Simulation summary

calcite-type CrBO3 | HSE | net spin moment: 0.00 Bohr magnetons per atom
Tl2MoCl6 (I4/mmm) | r²SCAN+U | volume per atom: 27.2 A^3/atom
FeNi4Al3 (#229) | r²SCAN | formation energy: -0.51 eV atom⁻¹
bcc W | r²SCAN | ratio of the DOS at EF to the average DOS on the fuller side: 0.58 | average electronic DOS on the fuller side of EF: 0.65 per eV per atom
BeSiN2 (#8) | r²SCAN | net spin moment: 0.00 Bohr magnetons per atom
V4W3Os5 (P4/mmm) | r²SCAN | volumetric mass density: 16.66 g/cm3 | E_coh: 7.08 eV atom⁻¹ | density of states at the Fermi level: 0.63 per eV per atom
KPO3 (P21/c) | r²SCAN | volume per atom: 15.0 A^3/atom [experimental value: KPO3 (Pnma): volume 17.11 Å³/atom (diffraction)]
Bi3SbI4 (#8) | HSE | theoretical direct gap Eg^dir: 1.26 eV
Rb2PtS2 (Immm) | HSE | theoretical band-gap energy: 2.41 eV
Fr2SnAs2 (Ibam) | r²SCAN | net spin moment: 0.00 Bohr magnetons per atom
NaNi2VS4 (#111) | r²SCAN (remark: the magnetic order is undecided) | highest magnetic moment on any atom: 0.79 μB | net magnetization: 0.00 T | abs((N_↑ − N_↓)/(N_↑ + N_↓)) at EF: 0.0 %
cubic CsK2Sb | GGA-PBE | formation energy: -0.40 eV atom⁻¹
CsBaGaBi2 (#46) | r²SCAN+rVV10 | modulus of elasticity in shear: 8.2 GPa | Young's modulus: 21.8 GPa
SrCu2Si2 (I4/mmm) | GGA-PBE | volumetric mass density: 5.13 g/cm3 | signed distance to the hull of all other phases (positive above): -53 meV per atom | E_coh: 3.92 eV atom⁻¹ | density of states at the Fermi level: 0.33 per eV per atom
Li2MgF4 (#74) | r²SCAN | formation energy: -3.43 eV atom⁻¹
U3HfSb5 (#193) | r²SCAN | highest magnetic moment on any atom: 2.57 μB | net magnetization: 0.40 T | abs((N_↑ − N_↓)/(N_↑ + N_↓)) at EF: 57 % | energy advantage of parallel spin alignment over the best alternative arrangement: 7 meV per magnetic atom
AlHSe (C2/c) | r²SCAN+rVV10 | theoretical band-gap energy: 2.22 eV
ZnCo2S4 (#62) | r²SCAN | net spin moment: 0.00 Bohr magnetons per atom
Sr2Mn(PO4)(P2O7) (#14) | r²SCAN+U | volume per atom: 12.7 A^3/atom
Rb4LiAlO4 (#23) | r²SCAN | volume per atom: 18.1 A^3/atom
EuAuGe (#194) | r²SCAN | K0: 65 GPa
cubic WC | r²SCAN | volume per atom: 10.4 A^3/atom [experimental value: WC (P-6m2): volume 10.32 Å³/atom (diffraction)]
MnZr2Cl6 (#164) | r²SCAN+U | theoretical direct gap Eg^dir: 1.07 eV
K2MnCl4 (I212121) | r²SCAN+U | net spin moment: 0.00 Bohr magnetons per atom
Hf2NbV6 (#141) | GGA-PBE | formation energy: 0.01 eV atom⁻¹
TbPd5In4 (#166) | GGA-PBE (remark: 4f levels left out) | theoretical band-gap energy: 0.00 eV
LaBi3O6 (P31c) | GGA-PBE | volume per atom: 16.5 A^3/atom
YPt5 (#216) | r²SCAN | volumetric mass density: 16.96 g/cm3 | signed distance to the hull of all other phases (positive above): 70 meV per atom | E_coh: 6.09 eV atom⁻¹ | density of states at the Fermi level: 0.85 per eV per atom
ZnAlPSe (Pmc21) | HSE | net spin moment: 0.00 Bohr magnetons per atom
Ba14Mn14WO31 (#196) | r²SCAN+U (remark: the magnetic order is undecided) | net spin moment: 0.17 Bohr magnetons per atom
Rh3CdInPb (#156) | r²SCAN | net spin moment: 0.00 Bohr magnetons per atom
HfZrTi4 (P6/mmm) | r²SCAN | formation energy: 0.03 eV atom⁻¹